Compound; Symmetry; System; lab value; Functional; Remark; Result
beta-bismuth tetratitanate; -; substitutional Pb on the Bi site, site fraction 1/4; -; r²SCAN; doubtful; net spin magnetisation per cell 1 μ_B
B3 aluminum monophosphide; -; neutral Al antisite on the P site, 32-atom supercell; -; GGA-PBEsol; -; "average outward movement of the atoms coordinating the defect site 0.169 Å; max. displacement of host atoms 0.169 Å"
Mn3Pd3SiGe2; P-62m, no. 189; -; -; MACE-MPA-0 (machine-learned potential); -; "elastic tensor component C44 67.91 GPa; highest Γ-point phonon frequency of the simulation cell 338.3 1/cm; Poisson's ratio νH in the Hill approximation 0.314; isotropic aggregate VP 4.871 km/s; polycrystalline shear wave velocity 2.535 km/s; Debye temperature from elastic constants 344.2 K"
Au3AgIn; P3m1, no. 156; neutral Au antisite on the Ag site, 30-atom simulation cell, with respect to the elemental phases; -; vdW-DF2; doubtful: it includes the strain energy of another functional's geometry; E_form 0.18 eV
Hf2ZrS4Se2; C2/m, no. 12; -; -; PBE+D3(BJ); -; "lattice parameter a 13.42 Å; lattice constant b 3.654 Å; lattice parameter c 8.577 Å; theoretical density 5.989 g/cm^3; average nearest-neighbor distance 2.567 Å; conventional unit-cell parameter β 104.5 °"
rock-salt CaS; Fm-3m; (001) surface, 8.5 Å film; -; PW91; -; conduction band minimum below the vacuum level 2.32 eV
Hf2TiMoSi8; P2; -; -; GGA-PBE; -; average distance from Hf to its 10 nearest neighbors 2.767 Å
Ca2Cu6P5; Fmmm, no. 69; substitutional Hf on the Ca site, site fraction 1/4; -; PET-OMat-S (machine-learned potential); -; substitutional energy 1.92 eV
CdPTe3; R-3, no. 148; 2D slab, 1-layer; -; rev-vdW-DF2; -; effective mass of electrons 0.12 m0
Mg2ZnO3; P21/m; -; -; r²SCAN; -; "Voigt–Reuss–Hill shear modulus 108.0 GPa; aggregate Young's modulus Y (VRH) 268.6 GPa; Poisson's ratio νH in the Hill approximation 0.244; isotropic aggregate VP 8.187 km/s; polycrystalline shear wave velocity 4.767 km/s; Debye temperature from elastic constants 745.1 K"
In8Te2Se5S; Pm, no. 6; 2D slab, 2L; -; PBE+D3(BJ); -; cleaving energy 0.31 J/m²
Pd; Fm-3m; (111) surface, 9.0 Å film; Pd (fcc, Fm-3m): mean surface energy = 2.1 J/m²; GGA-PBE; -; surface formation energy 1.33 J/m²
diiron silicide(001) slab; I4/mmm, no. 139; 4.4 Å thin film; -; GGA-PBEsol; -; WF 4.62 eV
β-TaNO; P2_1/c, no. 14; -; a = 4.967, b = 5.035, c = 5.183 Å (baddeleyite (monoclinic), 300 K, powder XRD, on the paper's own axes); GGA-PBEsol; -; "lattice parameter a 4.958 Å; lattice constant b 5.028 Å; lattice parameter c 5.178 Å"
Ga2PAs(100) slab; Pmn2_1, no. 31; 7.9 Å thin film; -; GGA-PBE; -; IP 5.35 eV
C49 titanium disilicide(001) slab; Cmcm, no. 63; 8.9 Å thin film; TiSi2 (Fddd): work function = 4 eV (approximate mid-value of reported values); SCAN; -; WF 4.55 eV
lead zirconate titanate 50/50(010) slab; Amm2, no. 38; 8.0 Å thin film; -; GGA-PBEsol; -; "average nearest-neighbor distance 2.013 Å; film thickness t from the outermost nuclear positions 7.714 Å; shortest nearest-neighbor distance 1.779 Å"
LiFeP; P4/nmm, no. 129; substitutional Cl on the P site, site fraction 1/8; -; r²SCAN+SOC; doubtful: it includes the strain energy of another functional's geometry; substitutional energy 1.74 eV
LaCuCoGe2(100) slab; I-4m2, no. 119; 4.1 Å thin film; -; GGA-PBEsol; -; density of states within about 0.2 eV of the Fermi energy 0.639 states/eV per atom
HfTiS2Se2; P3m1, no. 156; -; -; HSE; -; "calculated largest gap near EF 0.742 eV; calculated gap between the highest occupied and lowest unoccupied levels 0.742 eV"
B20 nickel monosilicide; -; -; NiSi (B31 (MnP type), Pnma): density = 5.86 g/cm³; GGA-PBEsol; -; "lattice parameter a 4.469 Å; theoretical density 6.457 g/cm^3; average nearest-neighbor distance 2.342 Å; shortest nearest-neighbor distance 2.342 Å"
CoNiB2; Amm2; neutral B vacancy (site 1 of 2), 24-atom cell, from the pure elements; -; MACE-MPA-0 (machine-learned potential); -; E_form 0.49 eV
alpha-trimagnesium diantimonide; -; neutral Sb vacancy defect, supercell size: 45 atoms, chemical potential limit: Sb-rich; -; MACE-MPA-0 (machine-learned potential); -; E_form 2.09 eV
CuSb2GaTe5; P3m1, no. 156; substitutional I on the Te site (site 5 of 5), site fraction 1/20; -; DFT-LDA; doubtful: it includes the strain energy of another functional's geometry; substitutional energy -0.54 eV